cubic Al20LaV2 [Fd-3m, No. 227]
functional: r2SCAN+D3
net magnetic moment: 0.00 μB/atom

α-MoSi2 [I4/mmm, No. 139]
functional: B3LYP
isotropic shear modulus: 178 GPa
isotropic Young's modulus: 411 GPa
isotropic Poisson's ratio: 0.155
elastic constant C11: 394 GPa
elastic constant C12: 98.5 GPa
elastic constant C13: 80.8 GPa
experiment: shear modulus = 162.9 GPa (tetragonal, 298 K, about 95% dense, 5.966 g/cc), Young's modulus = 420 GPa, Poisson's ratio = 0.167 (tetragonal, about 96% dense, 6.041 g/cc), C11 = 417 GPa, C12 = 104.2 GPa, C13 = 87.5 GPa (C11b, single crystal, 0 K values)

anosovite-type N5Ta3
functional: BEEF-vdW
lattice constant a: 3.897 Å
lattice constant b: 10.323 Å
lattice constant c: 10.362 Å
experiment: a = 3.893, b = 10.264, c = 10.264 Å (diffraction, on the paper's own axes)

monoclinic Hg2O4S [P2/c, No. 13]
functional: PBE
volume: 18.5 Å³/atom
experiment: volume = 16.59 Å³/atom (295 K, diffraction)

monoclinic Ba2O15P5Rb [Pc, No. 7]
functional: r2SCANh
lattice constant a: 8.699 Å
lattice constant b: 7.325 Å
lattice constant c: 13.917 Å
cell angle β: 128.46 degrees

Nb2C [Pnma]
functional: optB86b-vdW
lattice constant a: 10.935 Å
lattice constant b: 3.087 Å
lattice constant c: 4.964 Å

Li2GeO3 [Cmc21]
functional: LDA
remark: without LO-TO splitting
highest zone-center phonon frequency: 806 cm-1

cubic Cr2Se4Zn [Fd-3m, No. 227]
functional: revPBE
spin moment of Cr: 2.87 μB
experiment: ordered moment = 3.04 μB (for Cr, at 1.5 K, by neutron diffraction, on a powder)

bismuthinite (Bi2S3)
functional: HSE06+D3
remark: without LO-TO splitting
highest zone-center phonon frequency: 318 cm-1

rhombohedral Sb2Te3 [R-3m]
functional: r2SCAN+rVV10
theoretical least direct gap: 0.29 eV

chalcopyrite MgP2Si
functional: revPBE
lattice constant a: 5.782 Å
lattice constant c: 10.313 Å
experiment: a = 5.718 Å (chalcopyrite, 298 K)

RbY(TeO3)2 [Pnma]
functional: r2SCAN0
volume: 18.0 Å³/atom
experiment: volume = 17.90 Å³/atom (298 K, diffraction)

orthorhombic LuNi [Pnma, No. 62]
functional: B3LYP
formation energy: -0.60 eV/atom
experiment: formation enthalpy = -94.59 kJ/mol, or -0.4902 eV/atom (powder, high-temperature direct synthesis calorimetry)

Er2CdS4 [Fd-3m]
functional: r2SCAN+D3
volume: 24.4 Å³/atom
experiment: volume = 24.42 Å³/atom (diffraction)

anatase O2Ti [I41/amd, No. 141]
functional: PBEsol
volume: 11.3 Å³/atom
experiment: volume = 11.36 Å³/atom (diffraction)

monoclinic Ge2Os [C2/m, No. 12]
functional: optB88-vdW
theoretical band gap: 0.00 eV